Simulation summary

manganese(II) orthosilicate in #70 was studied in DFT (r2SCAN), where its volume equals 11.2 A^3/atom. Measurements on Mn2SiO4 (Pnma) find a volume of 11.62 Å³/atom (diffraction).
Li2Zn3P2H2 in #122 was studied in DFT (r2SCAN), where its volume equals 14.2 A^3/atom.
Within DFT (r2SCAN), SnSi5 in #10 is found to have an enthalpy of formation of 0.05 eV/atom.
Within DFT (r2SCAN), YbPaO3 in #62 is found to have a volume of 15.1 A^3/atom.
Ti3Fe4Ge in #123 was studied in DFT (r2SCAN), where its B0 equals 217 GPa.
Within r2SCAN+rVV10, ZrAs2Se5 in #2 is found to have a computed minimum vertical gap between the valence and conduction bands of 0.59 eV.
Within DFT (r2SCAN), V2Os2H3 in Pbam is found to have a B0 of 297 GPa.
lanthanum monofluoride in #5 was studied in DFT (r2SCAN), where its enthalpy of formation equals -2.97 eV/atom.